r²SCAN+rVV10 predicts that Bi2GeTe4 (R3m) has a magnetization M of 0.0 Bohr magnetons per atom. DFT (r2SCAN) predicts that tetragonal BaCu$_2$GeS$_4$ (I$\bar{4}$2m, No. 121) has a V/N of 21 Å³ per atom. In experiments on BaCu2GeS4 (P31), the volume is 21.65 Å³/atom (diffraction). DFT (r2SCAN) gives tetragonal Tm$_4$IrHg$_3$ (P4/mmm, No. 123) a density of 13.40 g cm⁻³, a formation energy with respect to competing phases of 13 meV per atom and a density of states at the Fermi energy of 0.51 per eV per atom. DFT (r2SCAN) predicts that trigonal Ca$_3$Zr$_2$TiO$_9$ (P3c1, No. 158) has a magnetization M of 0.0 Bohr magnetons per atom.